Simulation summary

Within r²SCAN0, tetragonal WSi2 (I4/mmm) is found to have an effective isotropic shear modulus μ of 230 GPa, a Young's modulus of a randomly oriented polycrystal of 530 GPa, an isotropic Poisson ratio ν of 0.153, a stiffness matrix element C11 of 498 GPa, a stiffness matrix element C12 of 126 GPa and a stiffness matrix element C13 of 103 GPa. When it is measured, the shear modulus is 204 GPa, the Young's modulus is 438 GPa (tetragonal), the Poisson's ratio is 0.14, the C11 is 442.8 GPa, the C12 is 121.7 GPa and the C13 is 81 GPa. Within r²SCAN0, Ca(OH)2 (P-3m1) (remark: the highest of several in any direction) is found to have a LO phonon frequency at Γ of 3937 cm⁻¹. Within PBE0, layered LiCoO2 (R-3m) is found to have a compression modulus of 168 GPa. In experiments on it, the bulk modulus is 149 GPa (powder, high-pressure X-ray diffraction). Within r²SCAN+D4, CoP (Pnma) is found to have a ΔHf of -0.55 eV per atom. In experiments on it, the formation enthalpy is -125.6 kJ/mol, or -0.6509 eV/atom (298 K, relative to white phosphorus).